Computed values

At the HSE06 level, Y3GaO6 (R3, No. 146) shows a calculated smallest direct gap of 6.001 eV. In experiments on Y3GaO6 (Cmc21), the band gap is 5.49 eV (powder, UV-visible absorption).
At the PET-OMAD-S (machine-learned potential) level, MgAl10O16 (R3m, No. 160) (under uniaxial strain of -1.6% in the [1-100] direction) shows an energy relative to the unstrained cell of 2.315 meV/atom and a uniaxial stress, positive in tension of -4.948 GPa.
According to N12, MnCo4Ga3 (Pmmm, No. 47) has a density of states within about 0.2 eV of the Fermi level of 0.542 states/eV per atom, a spin polarisation near the Fermi level of 37.17 % and a largest spin moment on one atom of 2.924 μB.
According to LDA, V6NiGe (Pm-3) (remark: doubtful: it includes the strain energy of another functional's geometry) has an energy of formation of -0.23 eV/atom.
According to HSE06, Nb3Ti2Mo2 (R-3m, No. 166) (fixed Nb3W2Mo2 cell) has a density of states within about 0.2 eV of the Fermi level of 0.797 states/eV per atom.
At the OFR2 level, Tl2CdTe2 (P21/m, No. 11) (remark: doubtful: it includes the strain energy of another functional's geometry) shows an energy of formation of -0.26 eV/atom.
According to PBEsol, Ir2Sn2SeS (Pc) (+1.2% biaxial strain in the (010) plane) has an energy relative to the unstrained cell of 4.662 meV/atom and a mean in-plane stress, positive in tension of 3.166 GPa.
At the HSE06 level, Ag3CuS2 (I41/a) (+1.6% biaxial strain in the (001) plane) (remark: doubtful) shows an extinction coefficient at 589 nm of 0.071.
According to PBEsol, Cu2Co8In5Ga (I4/mmm) has a density of states within about 0.4 eV of the Fermi level of 0.983 states/eV per atom, a spin polarisation near the Fermi level of -31.94 % and a largest spin moment on one atom of 0.855 μB.
At the HSE06+D3(BJ) level, Ga6Se5S (P3m1, No. 156) shows a calculated band gap of 1.89 eV.
At the r2SCAN level, Hf5TaSiC3 (P3m1) shows an energy of formation of -0.61 eV/atom.
At the PBEsol level, Sc3Al (Pm-3m, No. 221) shows a density of 3.210 g/cm³, a mean distance to the nearest neighbour of 3.093 Å, a lattice constant a of 4.375 Å and a mean distance from the Sc site to its first shell of neighbours of 3.093 Å.